First-principles data

| Compound | Space group | System | experiment | Functional | Result |
|---|---|---|---|---|---|
| TaW3Cu2 | Cmmm, #65 | -3% uniaxial strain along [010] | - | HISS | near-Fermi-level density of states (DOS, window half-width ≈ 0.2 eV) 0.499 states/eV per atom; strain energy 11.51 meV/atom; longitudinal stress in uniaxial tension (+) or compression (−) -8.304 GPa |
| MnRu2Sb | Fm-3m | - | ordered moment 4.4 μB (for Mn, neutron diffraction) | HSE06 | near-Fermi-level density of states (DOS, window half-width ≈ 0.2 eV) 0.321 states/eV per atom; spin polarization P close to the Fermi level 63.89 %; highest spin moment of any atom 4.154 μB |
| Ti3Cu4 | I4/mmm | - | ordered moment 0.17 μB (single crystal, for Ti, 5 K, single-crystal neutron diffraction) | r²SCAN | near-Fermi-level density of states (DOS, window half-width ≈ 0.2 eV) 0.398 states/eV per atom; spin polarization P close to the Fermi level -6.11 %; highest spin moment of any atom 0.388 μB |
| HfPd4Al3 | R-3m | -3% biaxial strain in the (0001) plane, other dimensions held | - | WC | near-Fermi-level density of states (DOS, window half-width ≈ 0.2 eV) 0.489 states/eV per atom |